First-principles data

Lu2IrPt (space group No. 225) by DFT-PBE -> volume 19.6 Å³/atom
NaClO4·H2O (space group No. 33) by r2SCAN+rVV10 -> calculated band gap 6.36 eV
SiH3Cl (space group No. 36) by optB86b-vdW -> formation energy -0.36 eV/atom
KSr2Ga6 (space group No. 191) by DFT-r2SCAN -> volume 26.6 Å³/atom
PdPt2I6 (space group No. 2) by r2SCAN+rVV10 -> density 7.17 g/cm³, cohesive energy 3.00 eV/atom
Tl3Ag5Te4 (space group No. 6) by DFT-PBE -> calculated band gap 0.13 eV
ZnMnFe4O8 (space group No. 216) by r2SCAN+U -> density 5.12 g/cm³, energy above competing phases 0 meV/atom [measured: Mn0.5Zn0.5Fe2O4 (alloy, spinel, Fd-3m): density 5240.5 kg/m³ (powder, nanostructure, X-ray density, nanocrystalline, nominal composition, secondary Fe2O3 phase present, X-ray diffraction)]
LiAlSiO4 (space group No. 20) by DFT-r2SCAN -> volume 11.5 Å³/atom [measured: LiAlSiO4 (Pna21): volume 11.54 Å³/atom (diffraction)]
LuYCl6 (space group No. 174) by r2SCAN+rVV10 -> formation energy -2.63 eV/atom
Cs2NaAlF6 (space group No. 225) by DFT-r2SCAN -> calculated band gap 8.01 eV
V4C3 (space group No. 166) by DFT-r2SCAN -> density 5.86 g/cm³, energy above competing phases 58 meV/atom, cohesive energy 6.51 eV/atom, states at Fermi level 0.42 per eV per atom
USi (space group No. 63) by DFT-r2SCAN -> largest atomic moment 0.94 μB, magnetisation 0.00 T, size of the spin polarisation at Fermi level 0.0 %, lead of parallel spins over the best other order -28 meV per magnetic atom